Calculated properties

Measurements on Sr2YTaO6 (P21/c) find an optical gap of 4.7 eV (at room temperature, from the onset of optical absorption). Calculations on tetragonal Sr2YTaO6 (space group I4/m, No. 87) with r²SCANh yield a calculated E_g (direct) of 5.35 eV, a density ρ of 6.40 g cm⁻³ and an energy relative to competing phases of 15 meV per atom.
Experimentally, CdInGaS4 (trigonal) has a density of 4.455 g/cm³ (calculated from X-ray cell). With r²SCAN+rVV10, we obtain for rhombohedral CdInGaS4 (space group R3m, No. 160) a density ρ of 4.38 g cm⁻³, an energy relative to competing phases of 87 meV per atom and an E_coh of 3.50 eV atom⁻¹.
Calculations on NaMoO2 (space group R-3m) with r²SCAN+U yield a density ρ of 5.35 g cm⁻³ and an energy relative to competing phases of -84 meV per atom.
Calculations on tetragonal ZrP2S6 (space group P4_2/m, No. 84) with r2SCAN yield a mean atomic volume of 24.5 Å^3/atom.